Formula & Symmetry & expt. & Theory & Result \\
\hline
Cd$_2$SnSiP$_4$ & I$\bar{4}$2m & - & PBEsol & calculated E$_g$ (direct) 0.211 eV \\
lithium orthovanadate & P$\bar{4}$3m & Li3VO4 (Pmn21): volume 10.65 Å³/atom (diffraction) & mBEEF & volume per atom 10 Å3/atom \\